DFT results

Calculations on Li3PSSe3 (space group Cm) with HSE06 hybrid DFT yield a lattice parameter a of 8.214 angstrom, a unit cell dimension b of 8.245 angstrom, a c-axis length of 6.595 angstrom, a density of 3.014 g cm⁻³, a mean distance to the closest neighbouring atom of 2.261 angstrom and a β (conventional cell) of 127.7 degrees.
Calculations on Hg5Se4Te (space group R3m) (uniaxially strained by +1.2% along [0001]) with r2SCAN meta-GGA yield a lattice parameter a of 4.412 angstrom, a c-axis length of 54.90 angstrom, a density of 7.787 g cm⁻³, a mean distance to the closest neighbouring atom of 2.694 angstrom, a shortest Se–neighbor distance in the first coordination shell of 2.660 angstrom and a longest Se–X distance (X = first-shell neighbor) of 2.702 angstrom.
With HSE06 hybrid DFT, we obtain for Sr2CdSb2 (space group Cmc2_1) (uniaxially strained by -1% along [001]) a lattice parameter a of 4.778 angstrom, a unit cell dimension b of 17.99 angstrom, a c-axis length of 7.887 angstrom, a density of 5.204 g cm⁻³, a mean distance to the closest neighbouring atom of 3.066 angstrom and a shortest Sb–neighbor distance in the first coordination shell of 2.874 angstrom.
Calculations on Sc3Zn2In (space group P4/mmm) with r2SCAN meta-GGA yield a lattice parameter a of 3.336 angstrom, a c-axis length of 10.63 angstrom, a density of 5.339 g cm⁻³ and a mean distance to the closest neighbouring atom of 2.912 angstrom.
With r2SCAN meta-GGA, we obtain for Rh5Cd (space group P4/mmm) a lattice parameter a of 2.737 angstrom, a c-axis length of 11.65 angstrom, a density of 11.93 g cm⁻³, a mean distance to the closest neighbouring atom of 2.672 angstrom, a shortest Rh–neighbor distance in the first coordination shell of 2.649 angstrom and a longest Rh–X distance (X = first-shell neighbor) of 2.877 angstrom.
With r2SCAN meta-GGA, we obtain for Lu2C3N6 (space group R-3c) a lattice parameter a of 6.269 angstrom, a c-axis length of 29.46 angstrom, a density of 4.671 g cm⁻³, a mean distance to the closest neighbouring atom of 1.413 angstrom and an average distance d_avg from Lu to the 6 nearest atoms of 2.302 angstrom. Experiment gives Lu2C3N6 (R-3c) a = 6.267, c = 29.367 Å (293 K, diffraction).
With r2SCAN meta-GGA, we obtain for Ga2AlNAs2 (space group I-4m2) (P = 10 GPa) a lattice parameter a of 3.647 angstrom, a c-axis length of 15.27 angstrom, a density of 5.403 g cm⁻³, a mean distance to the closest neighbouring atom of 2.184 angstrom, a shortest N–neighbor distance in the first coordination shell of 2.037 angstrom and a longest N–X distance (X = first-shell neighbor) of 2.037 angstrom.
Calculations on HfGe2 (space group Cmcm) (-4.5% biaxial strain in the (010) plane) with r2SCAN meta-GGA yield a lattice parameter a of 3.614 angstrom, a unit cell dimension b of 15.68 angstrom, a c-axis length of 3.585 angstrom, a density of 10.59 g cm⁻³, a mean distance to the closest neighbouring atom of 2.580 angstrom and a shortest Ge–neighbor distance in the first coordination shell of 2.515 angstrom. Measurements on HfGe2 (Cmcm) find a = 3.815, b = 15.004, c = 3.78 Å (diffraction, on the paper's own axes).